First-principles data

As measured, unstrained Pd2B (Pnnm) has a volume of 12.47 Å³/atom (diffraction). DFT-PBEsol gives Pd2B (Pnnm, No. 58) (-2.4% uniaxial strain along [010]) an atomic volume of 12 A^3/atom.
DFT-PBEsol predicts that BaMn2Ge2 (I4/mmm, No. 139) has an atomic volume of 20 A^3/atom.
DFT-PBEsol gives CsRb2ReO4 (I-4, No. 82) (-3.6% uniaxial strain along [110]) an atomic volume of 22 A^3/atom.
DFT-PBEsol predicts that YRh2GaGe (P4/nmm, No. 129) has an atomic volume of 17 A^3/atom.
SCAN predicts that PbGe2Se2Te (P3m1, No. 156) has an atomic volume of 26 A^3/atom.
DFT-r2SCAN predicts that CsRb2CdF5 (Immm, No. 71) (-1.5% biaxial strain in the (100) plane) has an atomic volume of 21 A^3/atom.
As measured, SiC (P63mc) has a volume of 10.36 Å³/atom (6-layer polytype, diffraction). PET-OMAD-S (machine-learned potential) gives 6H-SiC (P63mc) an atomic volume of 10 A^3/atom.
DFT-r2SCAN predicts that Hf3TaSiGe (Ama2, No. 40) has an atomic volume of 18 A^3/atom.